When NaCl-type SnSe is calculated with GGA-PBEsol, the incompressibility is 56 GPa. In the lab, SnSe (Pnma) shows a bulk modulus of 31 GPa (isothermal).
When TaSi₄C₅ (Cm) is calculated with GFN1-xTB (tight binding), the incompressibility is 184 GPa.
When hcp Li (P6₃/mmc) is calculated with PET-MAD-S 1.6 (machine-learned potential), the incompressibility is 13 GPa. Experimentally, Li (cubic, Im-3m) has a bulk modulus of 12.13 GPa (298 K).
We ran CHGNet 0.3.0 (machine-learned potential) on MoC (Fm3̄m) (using the VC cell parameters) and found that its incompressibility is 612 GPa.
We ran GGA-PBE on zinc-blende Sn₀.₅Ge₀.₅ and found that its incompressibility is 46 GPa.
We ran GGA-PBE on antiperovskite La₃InC and found that its incompressibility is 56 GPa.
When TiMoSi₂ (Pmc2₁) is calculated with PET-MAD-S 1.6 (machine-learned potential), the incompressibility is 181 GPa.
We ran rVV10 on face-centered cubic Pd and found that its incompressibility is 162 GPa. Experiment gives it a bulk modulus of 180.8 GPa (fcc).